Simulation summary

formula & space group & theory & remark & result & lab value \\
\hline
TlAgTe & Pnma & r2SCAN+rVV10 & without LO-TO splitting & ω_max(Γ) 137 cm^-1 & - \\
KScS2 & R-3m & r2SCAN+rVV10 & - & E_form -2.06 eV atom⁻¹ & - \\
Y4GeS3 & R-3m & DFT-r2SCAN & - & E_form -1.98 eV atom⁻¹ & - \\
BaTl4 & I4/mmm & DFT-r2SCAN & - & mean atomic volume 33.7 Å^3/atom & BaTl4 (C2/m): volume = 30.98 Å³/atom (293 K, diffraction) \\
Y3Ru4Zn2Sn5 & Immm & DFT-r2SCAN & - & energy above the convex hull of competing phases 49 meV/atom; DOS at EF 0.67 per eV per atom & - \\
Tl2Te2Br & Immm & r2SCAN+rVV10 & - & mean atomic volume 33.8 Å^3/atom & - \\
RbGeAs & P63mc & DFT-r2SCAN & - & mass density 4.43 g/cm³; energy above the convex hull of competing phases 70 meV/atom; E_coh per atom 2.86 eV atom⁻¹ & - \\
SrBeI4 & I4_1/a & r2SCAN+rVV10 & - & total magnetic moment per atom 0.00 μB/atom & - \\